First-principles data

At the HSE06 level, monoclinic Al<sub>2</sub>SSe<sub>2</sub> (space group Cc) shows a theoretical E<sub>gap</sub> of 3.56 eV. According to BEEF-vdW, tetragonal intermetallic Ti<sub>3</sub>Nb<sub>2</sub>Au (space group P4/mmm) has a theoretical E<sub>gap</sub> of 0.00 eV. According to HSE06, ScGa4N5 (space group I-4m2) has a theoretical E<sub>gap</sub> of 3.02 eV. As measured, unstrained Mg2In (P-62m) has a band gap of 0 eV (a metal, no gap). According to r2SCAN, hexagonal intermetallic Mg<sub>2</sub>In (space group P-62m) (keeping the Mg<sub>2</sub>Ge lattice) has a theoretical E<sub>gap</sub> of 0.00 eV. At the HSE06 level, SrCoO6Br (space group P312) shows a theoretical E<sub>gap</sub> of 2.86 eV. At the HSE06 level, orthorhombic HfLiNO (space group Pmmn) shows a theoretical E<sub>gap</sub> of 3.15 eV. According to HSE06, KBrCl2 (space group R-3m) has a theoretical E<sub>gap</sub> of 3.62 eV. According to LDA, Ga3BAsSb2P (space group Pm) has a theoretical E<sub>gap</sub> of 0.00 eV. At the HSE06 level, monoclinic strontium vanadium oxide SrV<sub>2</sub>O<sub>6</sub> (space group C2/m) ((010)-plane biaxial strain: +2.4%, cell clamped out of plane) shows a theoretical E<sub>gap</sub> of 4.23 eV. According to r2SCAN, BaMgAl (space group I4/mmm) (-2% uniaxial strain along [110]) has a theoretical E<sub>gap</sub> of 0.00 eV. At the HSE12s level, tetragonal SnHgCuAgTe<sub>4</sub> (space group I-4) (under 2 GPa) shows a theoretical E<sub>gap</sub> of 0.42 eV. As measured, AlCuSe2 (I-42d) has a band gap of 2.7 eV (chalcopyrite, direct). According to rVV10, chalcopyrite AlCuSe<sub>2</sub> has a theoretical E<sub>gap</sub> of 0.65 eV. According to MS0, tetragonal intermetallic SrCdAgSn<sub>2</sub> (space group I-4m2) has a theoretical E<sub>gap</sub> of 0.00 eV. At the rev-vdW-DF2 level, tetragonal intermetallic ScPtAu (space group I4mm) shows a theoretical E<sub>gap</sub> of 0.00 eV. In experiments on BaTiP2O8 (phase not stated), the band gap is 3.8 eV (298 K). According to PBEsol, BaTiP2O8 (space group P-3m1) has a theoretical E<sub>gap</sub> of 2.47 eV. According to PBEsol, K4H3F (space group I4/mmm) (at 6 GPa) has a theoretical E<sub>gap</sub> of 3.42 eV. According to HSEsol+SOC, hexagonal NaGeSb (space group P6<sub>3</sub>mc) (biaxially strained by +1% in the (0001) plane) has a theoretical E<sub>gap</sub> of 0.26 eV. According to HSE06, cubic Ge<sub>3</sub>As<sub>4</sub> (space group I-43d) (keeping the Zr<sub>3</sub>As<sub>4</sub> lattice) has a theoretical E<sub>gap</sub> of 0.00 eV. According to HSE12, cubic lead tungsten oxide PbWO<sub>3</sub> (space group Pm-3m) has a theoretical E<sub>gap</sub> of 0.00 eV. According to r²SCAN+rVV10, monoclinic In<sub>3</sub>PAsSb (space group Cm) (remark: doubtful: the gap is so narrow that the bands may be crossed or inverted) has a theoretical E<sub>gap</sub> of 0.09 eV. At the HSE06 level, rhombohedral palladium lead fluoride PdPbF<sub>6</sub> (space group R-3) (biaxially strained by +2% in the (0001) plane) (remark: doubtful: it relaxed to a cell whose proportions differ from the given one's by over 8%) shows a theoretical E<sub>gap</sub> of 3.59 eV. In the lab, CuGaO2 (R-3m) shows a band gap of 2.55 eV (powder, optical absorption). According to HSE06, delafossite CuGaO2 (space group R-3m) has a theoretical E<sub>gap</sub> of 2.42 eV. At the evGW0@r²SCAN level, rhombohedral rubidium silver bromide RbAgBr<sub>2</sub> (space group R-3m) (keeping the RbKBr<sub>2</sub> lattice) shows a theoretical E<sub>gap</sub> of 4.55 eV. According to HISS+SOC, orthorhombic magnesium mercury cadmium sulfide MgHgCdS<sub>3</sub> (space group Imm2) has a theoretical E<sub>gap</sub> of 2.43 eV.